Simulation summary

[PET-OMat-S (machine-learned potential)] NiSeS(001) in P21/c, 5.7 Å film: surface energy = 0.20 J/m²
[rSCAN] rutile TiO2(100) in P42/mnm, 4.6 Å film: ionization potential = 8.45 eV [measured: TiO2 (P42/mnm): ionisation energy = 8.2 eV ((110) face)]
[DFT (PBEsol)] alpha-NaS: lattice constant a = 7.610 Å, lattice constant c = 5.275 Å, density = 2.073 g/cm³, mean distance to the nearest neighbour = 2.507 Å, shortest distance between two atoms = 2.132 Å [measured: a = 7.629, c = 5.394 Å (α, Na2O2 type, X-ray diffraction), density = 2.01 g/cm³ (α, Na2O2 type)]
[LAK] PbSiGe2 in P3m1, neutral Pb-site vacancy (next to 4 Ge), 32-atom cell: density of states within about 0.4 eV of the Fermi level = 0.254 states/eV per atom